Simulation summary

| Formula | Symmetry | observed | Method | Result |
|---|---|---|---|---|
| huntite-type gadolinium iron borate | - | volume = 9.87 Å³/atom (297 K, diffraction) | rVV10 | mean atomic volume 10.3 A^3/atom |
| Br1 Cs1 I2 Pb1 | Pnma | - | PBE+D3 | formation enthalpy -1.12 eV/atom |
| A15 trivanadium silicide | - | a = 4.719 Å (cubic, single crystal, 80 K, undeformed, 24.6 at% Si, Kossel X-ray diffraction) | PBEsol | lattice parameter a 4.651 Å |
| half-Heusler HfCoSb | F-43m | a = 6.04 Å | revPBE | lattice parameter a 6.103 Å |